First-principles data

With r2SCAN+U, we obtain for BaMoP₂O₈ [No. 12] a volume of 14.2 Å³/atom. In experiments on it, the volume is 14.06 Å³/atom (diffraction).
Calculations on TiAl₂Ca₃Si₃O₁₃F₂ [No. 2] with r2SCAN yield a volume of 11.0 Å³/atom.
With r2SCAN, we obtain for ZrIr intermetallic [No. 63] a volume of 18.3 Å³/atom. In experiments on ZrIr (Pm-3m), the volume is 18.26 Å³/atom (diffraction).
Calculations on Y₆CuBi₂ intermetallic [No. 189] (spin-paired calculation) with r2SCAN yield a volume of 28.4 Å³/atom.
With r2SCAN+rVV10, we obtain for 2H-carborundum a volume of 10.3 Å³/atom. In experiments on it, the volume is 10.34 Å³/atom (diffraction).
Calculations on Sc₄Te₅ (scandium telluride) [No. 87] with r2SCAN+rVV10 yield a volume of 27.3 Å³/atom.
With r2SCAN, we obtain for In₈WP₇F₄₈ [No. 2] a volume of 15.3 Å³/atom.
With HSE06+D3, we obtain for Ge₄Se₉ [No. 29] a volume of 27.4 Å³/atom. In the lab, Ge4Se9 (Pca21) shows a volume of 28.94 Å³/atom (291 K, diffraction).
Calculations on Ca3(BO3)2 [R-3c] with r2SCAN yield a volume of 11.5 Å³/atom. Experiment gives it a volume of 11.59 Å³/atom (diffraction).
Calculations on Mn₂GaO₄ (manganese gallium oxide) [No. 74] with r2SCAN+U yield a volume of 11.0 Å³/atom.
Calculations on Hf2FeSi2 [C2/m] with r2SCAN+rVV10 yield a volume of 15.5 Å³/atom.
With r2SCAN, we obtain for La₂₄HfTi₁₁O₆₀ (lanthanum hafnium titanium oxide) [No. 6] a volume of 15.6 Å³/atom.